Simulation summary

Formula & Symmetry & System & Theory & Remark & Result & lab value \\
\hline
monocalcium aluminate (CaAl$_{2}$O$_{4}$) & P2$_{1}$/m & - & DFT-PBEsol & - & volume 10.3 Å³/atom & CaAl2O4 (P21/c): volume = 12.73 Å³/atom (diffraction) \\
Ruddlesden-Popper Sr2SnO4 & I4/mmm & - & HSE06+BSE & - & BSE refractive index at 589 nm 2.036 & - \\
Ti4WCo3 & P4/mmm & - & DFT-HSE06 & doubtful: it includes the strain energy of another functional's geometry & enthalpy of formation -0.05 eV/atom & - \\
Nb-Ag-In compound NbAgIn$_{2}$ & P4/mmm & Cu on the Ag site ($\mathrm{Cu_{Ag}}$), 1-in-8 replacement & DFT-PBEsol & - & energy of substitution 0.11 eV & - \\